compound & space group & system & functional & remark & net spin moment [μB/atom] & measured \\
\hline
GaMn2V & P4/mmm & - & GGA-PBEsol & doubtful & 0.5 & GaMn2V (Fm-3m): saturation moment per atom = 0.47 μB (polycrystal, 5 K, magnetometry) \\
FeGeN2 & P63/mmc & - & PBEsol+SOC & - & 0.4 & - \\
Mg2NiO3 & Immm & -1.5% uniaxial strain along [100], other dimensions held & OFR2 & - & 0.0 & - \\
hexagonal MnCoGe & P63/mmc & -1.5% uniaxial strain along [11-20] & GGA-PBEsol & - & 0.9 & unstrained MnCoGe (Ni2In type, P63/mmc): saturation moment per atom = 0.92 μB (approximate) \\